Simulation summary

| Crystal | Symmetry | Case | Theory | Remark | Result | expt. |
|---|---|---|---|---|---|---|
| Pd4Se | P-421c | -0.5% biaxial strain in the (001) plane | r2SCAN meta-GGA | - | unit-cell edge length a 5.251 Å; cell length c 5.738 Å; crystallographic density D$_x$ 10.59 g/cm^3; mean nearest-neighbour (NN) spacing 2.465 Å; min. Pd–1NN distance 2.465 Å; maximum distance from Pd to its first-shell neighbors 3.119 Å | unstrained Pd4Se (P-421c): density = 10.74 g/cm³ (pycnometry); unstrained Pd4Se (tetragonal, P-421c): a = 5.232, c = 5.647 Å |
| In$_3$GaSb$_4$ | R3m, no. 160 | - | DFT (PBE) | - | unit-cell edge length a 4.628 Å; cell length c 90.38 Å; crystallographic density D$_x$ 5.357 g/cm^3; mean nearest-neighbour (NN) spacing 2.810 Å; min. In–1NN distance 2.847 Å; maximum distance from In to its first-shell neighbors 2.870 Å | - |
| MgZnAs2O7 | C2 | C2 order with 100% unlike pairs | DFT (PBEsol) | doubtful: the cell's symmetry or starting geometry may have kept it from a lower structure | unit-cell edge length a 6.555 Å; cell parameter along the b axis 8.538 Å; cell length c 4.810 Å; crystallographic density D$_x$ 4.465 g/cm^3; mean nearest-neighbour (NN) spacing 1.759 Å | - |
| LiCoInF6 | P321 | - | PBE+U | - | unit-cell edge length a 9.093 Å; cell length c 4.671 Å | - |
| Hf4CrN5 | I4/m | -1% biaxial strain in the (001) plane | DFT (PBEsol) | - | unit-cell edge length a 6.916 Å; cell length c 4.476 Å; crystallographic density D$_x$ 12.97 g/cm^3; mean nearest-neighbour (NN) spacing 2.157 Å; min. Hf–1NN distance 2.152 Å; maximum distance from Hf to its first-shell neighbors 2.252 Å | - |
| Ga5Al3N8 | P3m1 | - | DFT (PBEsol) | - | unit-cell edge length a 3.155 Å; cell length c 20.46 Å; crystallographic density D$_x$ 5.098 g/cm^3; mean nearest-neighbour (NN) spacing 1.917 Å; min. Al–1NN distance 1.897 Å; maximum distance from Al to its first-shell neighbors 1.913 Å | - |
| α-quartz SiO$_2$ | P3$_1$21, no. 152 | (0001) plane strained biaxially by +2.4% | DFT (PBEsol) | - | unit-cell edge length a 5.078 Å; cell length c 5.435 Å; crystallographic density D$_x$ 2.466 g/cm^3; mean nearest-neighbour (NN) spacing 1.622 Å; min. O–1NN distance 1.622 Å; maximum distance from O to its first-shell neighbors 1.624 Å | unstrained SiO2 (quartz, P3121): density = 2.649 g/cm³ (298 K); unstrained SiO2 (α-quartz, P3121): a = 4.91, c = 5.4 Å |
| Sr2AlTaO6 | P4/mmm | at 4 GPa | r2SCAN meta-GGA | - | unit-cell edge length a 3.908 Å; cell length c 7.746 Å; crystallographic density D$_x$ 6.725 g/cm^3; mean nearest-neighbour (NN) spacing 2.069 Å; min. Ta–1NN distance 1.952 Å; maximum distance from Ta to its first-shell neighbors 1.954 Å | - |
| ScCu3Se3 | R-3 | -1.5% biaxial strain in the (0001) plane | r2SCAN meta-GGA | - | unit-cell edge length a 6.716 Å; cell length c 19.51 Å; crystallographic density D$_x$ 6.178 g/cm^3; mean nearest-neighbour (NN) spacing 2.443 Å; min. Sc–1NN distance 2.717 Å; maximum distance from Sc to its first-shell neighbors 2.731 Å | unstrained ScCu3Se3 (trigonal, Cu2Gd2/3Se2 type): density = 6.34 g/cm³ (X-ray) |
| HfZrGeSiO$_8$ | I$\bar{4}$, no. 82 | - | DFT (PBEsol) | - | unit-cell edge length a 4.786 Å; cell length c 10.45 Å; crystallographic density D$_x$ 6.911 g/cm^3; mean nearest-neighbour (NN) spacing 1.785 Å; min. Zr–1NN distance 2.104 Å; maximum distance from Zr to its first-shell neighbors 2.296 Å | - |
| BaAl4 | I4/mmm | -0.75% uniaxial strain along [001] | r2SCAN meta-GGA | - | unit-cell edge length a 4.569 Å; cell length c 11.25 Å; crystallographic density D$_x$ 3.469 g/cm^3; mean nearest-neighbour (NN) spacing 2.861 Å; min. Ba–1NN distance 3.499 Å; maximum distance from Ba to its first-shell neighbors 3.623 Å | unstrained BaAl4 (BaAl4 type, I4/mmm): a = 4.566 Å; unstrained BaAl4 (I4/mmm): density = 3.54 g/cm³ (X-ray density) |
| LuInSi$_2$O$_7$ | C2, no. 5 | - | DFT (PBE) | - | unit-cell edge length a 6.772 Å; cell parameter along the b axis 8.845 Å; cell length c 4.776 Å; crystallographic density D$_x$ 5.439 g/cm^3; mean nearest-neighbour (NN) spacing 1.750 Å; interaxial angle β in the conventional cell 102.2 deg | - |
| AgInPCl | P$\bar{6}$m2, no. 187 | under 2 GPa pressure | DFT (PBE) | - | unit-cell edge length a 4.592 Å; cell length c 5.540 Å; crystallographic density D$_x$ 4.746 g/cm^3; mean nearest-neighbour (NN) spacing 2.651 Å; min. P–1NN distance 2.651 Å; maximum distance from P to its first-shell neighbors 2.770 Å | - |
| Rb$_2$Mg$_2$SbBi | P4mm, no. 99 | uniaxial [001] strain of +1% | DFT (PBE) | - | unit-cell edge length a 4.955 Å; cell length c 8.824 Å; crystallographic density D$_x$ 4.219 g/cm^3; mean nearest-neighbour (NN) spacing 3.244 Å; min. Sb–1NN distance 2.973 Å; maximum distance from Sb to its first-shell neighbors 2.973 Å | - |
| Pb$_2$TiSnO$_6$ | Amm2, no. 38 | - | DFT (PBE) | - | unit-cell edge length a 3.999 Å; cell parameter along the b axis 7.997 Å; cell length c 8.693 Å; crystallographic density D$_x$ 8.088 g/cm^3; mean nearest-neighbour (NN) spacing 2.051 Å | - |
| Na2MgGeO4 | C2/m | +3% biaxial strain in the (001) plane | DFT (PBEsol) | - | unit-cell edge length a 11.13 Å; cell parameter along the b axis 3.079 Å; cell length c 5.129 Å; crystallographic density D$_x$ 3.981 g/cm^3; mean nearest-neighbour (NN) spacing 2.045 Å; min. Ge–1NN distance 1.872 Å | - |
| IrCo$_3$ | Cmc2$_1$, no. 36 | (001) plane strained biaxially by +0.8% | DFT (PBE) | - | unit-cell edge length a 8.358 Å; cell parameter along the b axis 5.175 Å; cell length c 4.469 Å; crystallographic density D$_x$ 12.68 g/cm^3; mean nearest-neighbour (NN) spacing 2.539 Å; min. Co–1NN distance 2.537 Å | - |
| BaCuF$_4$ | Cmc2$_1$, no. 36 | uniaxial [001] strain of -1% | DFT (PBEsol) | - | unit-cell edge length a 4.331 Å; cell parameter along the b axis 14.00 Å; cell length c 5.536 Å; crystallographic density D$_x$ 5.479 g/cm^3; mean nearest-neighbour (NN) spacing 2.085 Å; min. Cu–1NN distance 1.923 Å | BaCuF4 (Cmc21): a = 4.476, b = 13.972, c = 5.551 Å (diffraction, on the paper's own axes) |
| Ba$_2$HoVTe$_5$ | Cmc2$_1$, no. 36 | - | DFT (PBE) | - | unit-cell edge length a 4.597 Å; cell parameter along the b axis 19.96 Å; cell length c 14.15 Å | - |
| WZrS$_4$ | P$\bar{6}$m2, no. 187 | (0001) plane strained biaxially by +1.5% | PBE+D3(BJ) | - | unit-cell edge length a 3.384 Å; cell length c 12.02 Å; crystallographic density D$_x$ 5.622 g/cm^3; mean nearest-neighbour (NN) spacing 2.499 Å; min. Zr–1NN distance 2.536 Å; maximum distance from Zr to its first-shell neighbors 2.536 Å | - |
| ScFeNiSi$_3$ | I4/mmm, no. 139 | - | DFT (PBE) | - | unit-cell edge length a 3.843 Å; cell length c 23.45 Å | - |
| Mn$_3$Ir | P6$_3$/mmc, no. 194 | uniaxial [1$\bar{1}$00] strain of -0.75% | DFT (PBE) | - | unit-cell edge length a 5.141 Å; cell length c 4.047 Å; crystallographic density D$_x$ 12.73 g/cm^3; mean nearest-neighbour (NN) spacing 2.456 Å; min. Mn–1NN distance 2.419 Å; maximum distance from Mn to its first-shell neighbors 2.753 Å | unstrained Mn3Ir (L12 (AuCu3 type), Pm-3m): density = 11070 kg/m³ |
| HfWO$_5$ | Pmm2, no. 25 | (001) plane strained biaxially by -1% | r2SCAN meta-GGA | - | unit-cell edge length a 3.808 Å; cell parameter along the b axis 13.08 Å; cell length c 3.900 Å; crystallographic density D$_x$ 7.564 g/cm^3; mean nearest-neighbour (NN) spacing 1.875 Å; min. O–1NN distance 1.759 Å | - |
| ScGaAlN$_3$ | P3m1, no. 156 | - | DFT (PBEsol) | - | unit-cell edge length a 3.023 Å; cell length c 7.320 Å; crystallographic density D$_x$ 5.266 g/cm^3; mean nearest-neighbour (NN) spacing 2.106 Å | - |
| Cu$_6$InBi | Pmm2, no. 25 | (001) plane strained biaxially by +2.4% | DFT (PBE) | - | unit-cell edge length a 4.365 Å; cell parameter along the b axis 5.813 Å; cell length c 4.974 Å; crystallographic density D$_x$ 9.275 g/cm^3; mean nearest-neighbour (NN) spacing 2.629 Å; min. In–1NN distance 2.789 Å | - |
| Pt10Zn3Sn3 | Amm2 | - | DFT (PBEsol) | - | unit-cell edge length a 8.074 Å; cell parameter along the b axis 7.683 Å; cell length c 8.081 Å; crystallographic density D$_x$ 16.58 g/cm^3; mean nearest-neighbour (NN) spacing 2.681 Å; min. Zn–1NN distance 2.635 Å | - |
| Ir$_2$Pb$_2$O$_7$ pyrochlore | - | (111) plane strained biaxially by +1% | DFT (PBEsol) | - | unit-cell edge length a 10.31 Å; crystallographic density D$_x$ 11.03 g/cm^3; mean nearest-neighbour (NN) spacing 2.057 Å; min. Pb–1NN distance 2.226 Å; maximum distance from Pb to its first-shell neighbors 2.236 Å; strain perpendicular to the (111) plane -0.585 % | - |
| Zr$_2$Al | I4/mcm, no. 140 | - | DFT (PBEsol) | - | unit-cell edge length a 6.785 Å; cell length c 5.319 Å; crystallographic density D$_x$ 5.681 g/cm^3; mean nearest-neighbour (NN) spacing 2.818 Å; min. Zr–1NN distance 2.898 Å; maximum distance from Zr to its first-shell neighbors 3.649 Å | a = 6.854, c = 5.501 Å (powder, X-ray diffraction); Zr2Al (phase not stated): density = 5.654 g/cm³ (X-ray density) |
| FeCoB$_2$ | Pmn2$_1$, no. 31 | (010) plane strained biaxially by +1.5% | DFT (PBEsol) | - | unit-cell edge length a 3.030 Å; cell parameter along the b axis 5.125 Å; cell length c 3.983 Å; crystallographic density D$_x$ 7.323 g/cm^3; mean nearest-neighbour (NN) spacing 1.962 Å; min. Co–1NN distance 2.076 Å | - |
| CrTiCN | Pmmm | - | DFT (PBE) | - | unit-cell edge length a 2.976 Å; cell parameter along the b axis 3.033 Å; cell length c 4.176 Å; crystallographic density D$_x$ 5.546 g/cm^3; mean nearest-neighbour (NN) spacing 2.088 Å; min. C–1NN distance 2.088 Å | - |
| cubic perovskite PbSnO$_3$ | Pm$\bar{3}$m, no. 221 | under 4 GPa pressure | r2SCAN meta-GGA | - | unit-cell edge length a 4.051 Å; crystallographic density D$_x$ 9.340 g/cm^3; mean nearest-neighbour (NN) spacing 2.193 Å; mean distance d$_{avg}$ of the 12 nearest atoms from the Pb site 2.864 Å | PbSnO3 (phase not stated) at ambient pressure: density = 8.1 g/cm³ |
| NbRu | P4/mmm, no. 123 | under 3 GPa pressure | DFT (PBEsol) | - | unit-cell edge length a 3.018 Å; cell length c 3.353 Å; crystallographic density D$_x$ 10.55 g/cm^3; mean nearest-neighbour (NN) spacing 2.714 Å | NbRu (P4/mmm) at ambient pressure: a = 3.053, c = 3.408 Å (diffraction) |